InBSb2 (R3m) by PBE → unit-cell edge length a 4.154 Å, c 21.51 Å, crystal density 5.720 g cm⁻³, mean NN distance 2.455 Å
Fe2CoPd5 (P4/mmm), (100)-plane biaxial strain: -1.5% by WC → electronic DOS in a window of about ±0.2 eV centered on the Fermi energy 0.686 states/eV per atom, DOS spin polarization near E_F -56.02 %, largest atomic spin magnetic moment 3.123 μB
Ti3VSi4 (Pmmm) by PBEsol → unit-cell edge length a 3.501 Å, length of lattice vector b 4.182 Å, c 7.518 Å, crystal density 4.630 g cm⁻³, mean NN distance 2.556 Å, min. Si–1NN distance 2.539 Å
GeHf5N8 (Pm) by HSE06@PBE → theoretical E_g (direct) 2.378 eV
rock-salt PbTe (Fm-3m) by PBE → volume 35.4 A^3/atom [measured: volume = 33.36 Å³/atom (120 K, diffraction)]
YCr3ZnO8 (P3m1) by PBE+U → formation energy -2.39 eV per atom
AuInSn (Amm2), +2% uniaxial strain along [001], other dimensions held by PBEsol → electronic DOS in a window of about ±0.4 eV centered on the Fermi energy 0.385 states/eV per atom, E_strain 2.323 meV per atom, σ (uniaxial, tension positive) 1.974 GPa
PbSnHfTiO6 (F-43m) by SCAN → CBM effective mass 0.27 m_e
Bi2Te3 (R-3m), (0001)-plane biaxial strain: -1.6% by PBE → theoretical bandgap energy 0.35 eV [measured: unstrained Bi2Te3 (rhombohedral tetradymite, R-3m): band gap = 0.15 eV (spectroscopy)]
LiFe6Ga4 (R-3m), (0001)-plane biaxial strain: -3% by MACE-MPA-0 (machine-learned potential) → E_strain 23.07 meV per atom, average in-plane stress (σ_xx + σ_yy)/2 (tensile > 0) -10.11 GPa
Co2AgAl2 (R-3m) by PET-OMat-S (machine-learned potential) → volume 13.9 A^3/atom
AlBP2 (R3m) by GW (G0W0@PBE) → theoretical E_g (direct) 2.317 eV